scandium tin telluride Sc2Sn3Te6 [No. 12] by HSE06 -> theoretical band gap 0.74 eV
In2Se3 [P63mc] by DD-RSH-CAM with spin-orbit coupling -> theoretical band gap 0.89 eV; vs lab value: In2Se3 (alpha (3R), rhombohedral layered, R3m): band gap = 1.25 eV (300 K, scanning tunnelling spectroscopy)
Mo-Pd-Pt compound MoPd3Pt3 [No. 176] by r2SCAN -> theoretical band gap 0.00 eV
LN-type zinc metatitanate by TASK -> theoretical band gap 3.59 eV; vs lab value: ZnTiO3 (R-3): band gap = 3.1 eV
cesium manganese phosphide CsMnP [No. 129] by HSE06 -> theoretical band gap 1.54 eV
Ca2GeSe4 [No. 62] by r2SCAN -> theoretical band gap 2.19 eV
Hf-Mo-Zn compound Hf6MoZn5 [No. 65] by r2SCAN -> theoretical band gap 0.00 eV
PtHgTe2Cl2 [No. 152] by HSE06 -> theoretical band gap 0.95 eV
hafnium tin oxide HfSnO3 [No. 160] by HSE06 -> theoretical band gap 3.76 eV
CdAg2SiTe4 [No. 82] by HSE06+D3 -> theoretical band gap 1.64 eV
Ir-Pd-Ag compound IrPd2Ag [No. 123] by r2SCAN -> theoretical band gap 0.00 eV
CdSe (cadmium selenide) [No. 205] by HSE06 -> theoretical band gap 0.86 eV; vs lab value: CdSe (phase not stated): band gap = 1.73 eV (bulk (large) crystals)
barium lead titanium oxide BaPbTi2O6 [No. 156] by HSE06 -> theoretical band gap 3.59 eV
hexagonal GeSb2Te4 [R-3m] by HSE06 -> theoretical band gap 0.72 eV
lithium nickel hafnium oxide Li2NiHfO4 [No. 13] by r2SCAN+U -> theoretical band gap 4.28 eV
Bi2O3 [R-3c] by DD-r2SCANH with spin-orbit coupling -> theoretical band gap 3.44 eV; vs lab value: Bi2O3 (α, monoclinic, P21/c): band gap = 2.8 eV